Computed values

Formula & Symmetry & Method & Result & expt. \\
\hline
Sn₂Pd₄Ti₃ & P3̄m1, No. 164 & r²SCAN & elastic constant (C11) 236 GPa; elastic constant (C12) 125 GPa; elastic constant (C13) 99.3 GPa; elastic constant (C33) 243 GPa; elastic constant (C44) 28.6 GPa; elastic constant (C14) -39.1 GPa & - \\
TiAlLa₃Se₇ & P6₃, No. 173 & r2SCAN+rVV10 & mean electron mass 2.10 electron masses & - \\
TlF₅ & Cm, No. 8 & r2SCAN+rVV10 & electron mass (along b) 0.60 m_e; electron mass (along a) 0.80 m_e; electron mass (normal to the ab plane) 8.2 m_e & - \\
LaNi4Al & Cmmm & r²SCAN & bulk modulus 135 GPa & LaNi4Al (alloy, P6/mmm): bulk modulus = 129.2 GPa (0 K, resonant ultrasound) \\
Sn₅CoLa & P4/mmm, No. 123 & r²SCAN & volume 24.2 Å³ per atom & - \\
In₂Ba₁₃ & P1̄, No. 2 & r²SCAN & field gradient Vzz (In) 5.70 ×10²¹ V/m²; field gradient's asymmetry (In) 0.26; quadrupole coupling size (In) 106 MHz; highest NQR line (In) 17.6 MHz & - \\
MnCl4 & P2/c & r2SCAN+U+rVV10 & mean Bader basin volume (Mn) 8.4 Å³; mean Bader basin volume (Cl) 26.5 Å³ & - \\
Hg₂PdCs₂H₄ & I4/mmm, No. 139 & r²SCAN & electron density of states mass 1.2 m_e; effective density of conduction states at 300 K 3.5e+19 per cm³; distance to the next conduction band 0.63 eV; hole mass 0.13 m_e; hole density of states mass 1.9 m_e; effective density of valence states at 300 K 6.8e+19 per cm³ & - \\
TlCaGaO4 & Cmcm & r²SCAN & mean electron mass 0.28 electron masses & - \\
HgCa₂O₂Br₂ & C2/m, No. 12 & HSE & theoretical least direct gap 4.69 eV; theoretical band gap with spin-orbit coupling 4.17 eV; theoretical least direct gap with spin-orbit coupling 4.59 eV & - \\
BaRh2IrGa4 & R-3m & r²SCAN & reflectance (450 nm) 41 %; reflectance (550 nm) 50 %; reflectance (633 nm) 46 %; reflectance (650 nm) 45 % & - \\
NiCr₄ & Fmmm, No. 69 & r²SCAN & field gradient Vzz (Ni) 1.91 ×10²¹ V/m²; field gradient's asymmetry (Ni) 0.46; quadrupole coupling size (Ni) 7.48 MHz; highest NQR line (Ni) 3.87 MHz & - \\
NiZnGeO₄ & P4₁22, No. 91 & r2SCAN+U & distance to the next valence band of its spin 0.00 eV & - \\
CeCaK₂Te₄ & P2/m, No. 10 & r2SCAN+rVV10 & energy of formation -1.53 eV per atom & - \\
Ag₆Pd₃La₂ & P6̄2m, No. 189 & r²SCAN & states at the Fermi level 0.38 per eV per atom & - \\
HfIr2Al3 & Pmc21 & r²SCAN & states at the Fermi level 0.32 per eV per atom & - \\
PdTi₆N & P1̄, No. 2 & r²SCAN & colour CIELAB (L*) 79; colour CIELAB (a*) 1; colour CIELAB (b*) 3; colour CIELAB (C*) 3 & - \\
CrMo₄Ti & C2/m, No. 12 & r²SCAN & elastic constant (C11) 315 GPa; elastic constant (C12) 168 GPa; elastic constant (C13) 140 GPa; elastic constant (C22) 324 GPa; elastic constant (C23) 120 GPa; elastic constant (C33) 364 GPa & - \\
ordered NbGa₁.₅Al₁.₅ & P4̄m2, No. 115 & r²SCAN & unscreened plasma energy of free electrons 1.63 eV; least unscreened plasma energy over polarisations 1.14 eV; lowest plasmon 17.09 eV; sunlight absorbed by an opaque piece 49 %; daylight through a 10 nm film 19 %; width of hyperbolic range 0.00 eV & - \\
AlFeH₃ & Cmcm, No. 63 & r2SCAN+rVV10 & electrons per atom (filled shells, Fe 3d) 7.2; band centre from the valence band top (filled shells, Fe 3d) -2.78 eV; electrons per atom (filled shells, Al 3p) 2.0; band centre from the valence band top (filled shells, Al 3p) -5.65 eV; electrons per atom (filled shells, H 1s) 1.1; band centre from the valence band top (filled shells, H 1s) -6.17 eV & - \\
WTa₆ & R3̄, No. 148 & r²SCAN & electrons per atom (filled shells, Ta 5d) 4.0; band centre from the Fermi level (filled shells, Ta 5d) -1.80 eV; electrons per atom (filled shells, W 5d) 5.0; band centre from the Fermi level (filled shells, W 5d) -2.04 eV & - \\
Ba₂CoB₂O₆ & C2/m, No. 12 & HSE & theoretical band gap 4.63 eV & - \\
Cu₄LaSr₃O₈ & Pmc2₁, No. 26 & r²SCAN & gap slope with pressure 4.4 meV/GPa; theoretical gap slope with log volume -0.49 eV; theoretical least direct gap slope with log volume -0.49 eV; log moment slope with log volume 0.49; hydrostatic bulk modulus 113 GPa & - \\
Al₄Ga₃AuLa₂ & P4̄m2, No. 115 & r²SCAN & energy of formation -0.62 eV per atom & - \\